## W4S7Se (Pm), -2.4% biaxial strain in the (001) plane
GW (G0W0@PBE) results
calculated bandgap energy: 1.30 eV

## BaMgF4 (R-3m)
GGA-PBEsol results
calculated bandgap energy: 5.35 eV
measured: BaMgF4 (Cmc21): optical gap 9.5 eV (absorption onset from transmission and excitation spectra)

## Ga₃PAs₂ (I-4m2), lattice fixed to that of Al₃PAs₂
r²SCAN0 results
calculated bandgap energy: 2.35 eV

## Nb₂MoCN₂ (P-6m2)
TPSS results
calculated bandgap energy: 0.00 eV

## AlB₃N₄ (P-6m2)
HSE06 results
calculated bandgap energy: 4.80 eV

## PbMgSSe (P3m1), lattice fixed to that of MgCdSSe
HSE06@PBE results
calculated bandgap energy: 1.00 eV

## Sn₄S₇Se (P3m1)
PBE0@PBE results
calculated bandgap energy: 2.16 eV

## GeSn₂ZnO₄ (P4mm)
optB88-vdW results
calculated bandgap energy: 1.48 eV

## Ta₂CS (Amm2), (001) in-plane biaxial strain of +0.8%
revPBE results
calculated bandgap energy: 0.00 eV

## Sc₂Se₂Te, 2D slab, isotropic in-plane strain of +2.4%
HSEsol results
calculated bandgap energy: 1.97 eV

## Nb₆As₅P (C2), (001) in-plane biaxial strain of +3%
HSEsol results
calculated bandgap energy: 0.00 eV

## Ge₃S₂Te₃Se, 2D slab, lattice fixed to that of Sn₃S₂Te₃Se
PW91 results
calculated bandgap energy: 0.00 eV

## Al₃Ga₃Sb₅P (P3m1)
HSE03 results
calculated bandgap energy: 0.00 eV

## In2BiBr (Imm2), +0.75% biaxial strain in the (001) plane
GGA-PBE results
calculated bandgap energy: 0.00 eV

## tolbachite (copper(II) chloride) (C2/m), [100]–[010] shear strain: +3%
rev-vdW-DF2 results
calculated bandgap energy: 0.00 eV

## WMoS2Te2 (P-6m2), +4.5% biaxial strain in the (0001) plane, other dimensions held
PBE+D3(BJ) results
calculated bandgap energy: 0.00 eV

## NiAs-type chromium antimonide, pressurized to 15 GPa
GGA-PBE results
calculated bandgap energy: 0.00 eV
measured: CrSb (P63/mmc) at ambient pressure: band gap 0 eV (metallic, no gap)

## GaInO₃ (Cm), +3% [001] uniaxial strain
LDA results
calculated bandgap energy: 1.13 eV
measured: unstrained GaInO3 (β-Ga2O3 type, C2/m): band gap 3.3 eV (approximate)

## Cd₂AgMg (Fm-3m)
LDA results
calculated bandgap energy: 0.00 eV

## cobalt(II) selenide (P6₃/mmc), pressurized to 8 GPa
optB88-vdW results
calculated bandgap energy: 0.00 eV

## SnPbSTe (R3m), pressurized to 1 GPa
GGA-PBEsol results
remark: doubtful: the gap is so narrow that the bands may be crossed or inverted
calculated bandgap energy: 0.06 eV

## Mo₂Se₃Te (P3m1), (0001) in-plane biaxial strain of -1%
GW (G0W0@PBE) results
calculated bandgap energy: 1.00 eV
measured: Mo2Se3Te (alloy, P63/mmc): optical gap 1.42 eV (1 layer, photoluminescence peak)

## InAl2P2As (P3m1), +2.25% shear strain between [1-100] and [11-20]
HSEsol results
calculated bandgap energy: 1.23 eV

## Cd3BN3 (P4/mmm), on the lattice of Mn3BN3
GGA-PBE results
calculated bandgap energy: 0.00 eV